formula	space group	system	measured	theory	remark	result
MnP-type palladium monosilicide	Pnma	-3.6% [001] uniaxial strain	-	HSE06 hybrid DFT	without LO-TO splitting	highest-frequency Γ mode without LO–TO splitting 385 cm^-1
InAl2N3	P-3m1	-	-	DFT (PBEsol)	-	lowest Γ-point phonon frequency excluding acoustic modes (imaginary reported as negative) 154.8 cm^-1; average κ_L at 300 K 14.57 W/(m·K); κ_ph(300 K) perpendicular to the c axis 15.47 W/(m·K); lattice thermal conductivity in the c direction at 300 K 12.77 W/(m·K); lattice thermal conductivity (κ_xx + κ_yy + κ_zz)/3 at 300 K with one isotope per element 14.58 W/(m·K)
ordered AlSe0.5S0.5	P2/m	-	-	r2SCAN meta-GGA	-	lowest Γ-point phonon frequency excluding acoustic modes (imaginary reported as negative) 64.92 cm^-1
As1 In4 N1 P1 Sb1	Cm	+0.75% [010] uniaxial strain	-	PET-OMat-S+D3(BJ) (machine-learned potential)	-	lowest Γ-point phonon frequency excluding acoustic modes (imaginary reported as negative) 35.70 cm^-1
Be1 Hg3 S4	I-42m	(001) in-plane biaxial strain of -0.5%	-	HSE06 hybrid DFT	-	strain along the (001) plane normal 0.651 %
Cd1 O6 Pt1 Sn2	Cmmm	-0.75% [001] uniaxial strain	-	r2SCAN meta-GGA	-	lattice parameter a 7.504 angstrom; unit cell dimension b 10.37 angstrom; c 3.222 angstrom; theoretical density 8.486 g/cm³; average nearest-neighbor distance 2.066 angstrom; minimum first-shell coordination distance d_min of O 2.003 angstrom
Ni2CuSn	P63/mmc	-	Ni2CuSn (Fm-3m): volume 13.05 Å³/atom (diffraction)	BEEF-vdW	-	cell volume per atom 14.6 Å^3/atom
Ba1 Bi1 Ca1 Sn1	Pmmm	-	-	rev-vdW-DF2	-	lowest Γ-point phonon frequency excluding acoustic modes (imaginary reported as negative) 49.55 cm^-1